Task: estimate the PET-MAD-S 1.6 (machine-learned potential) result for Be [P63/mmc].
Answer: cell volume per atom 8.0 Å3/atom
As measured, Be (P63/mmc) has a volume of 8.11 Å³/atom (diffraction).

Q: What does PBEsol give for Ag1 Al1 Cu1 Ti1 [P4mm]?
A: The ΘD (elastic) is 374.6 K.